First-principles data

1. Mn2Ni3Ge (P6_3/mmc): HSE12s (remark: doubtful) mean atomic volume 14.8 Å3/atom
2. RbGaHf2O6 (P4/mmm), under 5 GPa pressure: HSE06@PBE calculated band gap 3.37 eV
3. zirconium dioxide (ZrO2) (Pnma): DFT-PBEsol mean atomic volume 21.0 Å3/atom [measured: ZrO2 (P21/c): volume 11.73 Å³/atom (298 K, diffraction)]
4. La2Pd4Pt2Si (C2/m): PET-OMat-S (machine-learned potential) (remark: without LO-TO splitting) highest Γ-point phonon frequency 376 cm^-1
5. Ag4Cd2Sn2SOTe6 (Cm): MACE-MPA-0 (machine-learned potential) mean atomic volume 30.6 Å3/atom
6. C2H8AtN (C2/m): N12 average high-frequency dielectric constant 3.023, long-wavelength index of refraction (isotropic average) 1.739
7. La3Y3P2As4 (C2), +3% uniaxial deformation along [010], cell otherwise fixed: DFT (r2SCAN) mean nearest-neighbor separation 2.963 Å, minimum first-shell distance around As 2.929 Å, distance from As to its farthest first-shell neighbor 3.107 Å
8. Fe7Ni (Pmmm): DFT-PBEsol magnetization M 2.12 μB/atom